Calculated properties

- NiSe (P4_2/mmc, tetragonal), ε_[001] = +1.5%, uniaxial: r2SCAN (remark: doubtful: the average over energy may be far from the value at the Fermi level itself, and can even change the other way) density of states within about 0.2 eV of the Fermi level 0.557 states/eV per atom
- BaCa2F6 (P-3m1, trigonal), (0001) in-plane biaxial strain of +0.8%: HSE06@PBE calculated band gap 8.80 eV
- Ti (Fm-3m, cubic): PET-OMat-S (machine-learned potential) volume 17.2 Å³ per atom [experimental value: Ti (P63/mmc): volume = 17.64 Å³/atom (diffraction)]
- Ti4Pt3CoSi8 (Pm): PET-OMat-S (machine-learned potential) shear modulus (Hill average) 46.03 GPa, Young's modulus (Hill average) 124.0 GPa
- CdHgSTe (P3m1, trigonal), (0001) in-plane biaxial strain of -0.8%: PBEsol lowest optical phonon at the zone centre (negative if imaginary) 20.48 cm⁻¹
- CuO (P4_2/mmc, tetragonal), same cell size and shape as AgO: r²SCAN+rVV10 calculated band gap 0.00 eV
- NiCuSnBi (P3m1, trigonal): PET-OMat-S (machine-learned potential) bulk modulus 83 GPa
- WReS4, two-dimensional structure: PW91 calculated band gap 0.00 eV
- inverse perovskite Ba3PbO (Pm-3m, cubic), (001) in-plane biaxial strain of -0.8%: PBEsol calculated band gap 0.00 eV
- InAl2As3 (P3m1, trigonal): PBEsol elastic Debye temperature 317.6 K
- CdZnW2O8 (P2, monoclinic), biaxially strained by +1.6% in the (100) plane, cell otherwise fixed: PBEsol mean distance to the nearest neighbour 1.892 Å, shortest distance from Cd to its first shell of neighbours 2.217 Å, longest distance from Cd to its first shell of neighbours 2.365 Å
- Bi2Sb2S3Se3 (R3m, rhombohedral): r²SCAN+D3(BJ) calculated smallest direct gap 0.507 eV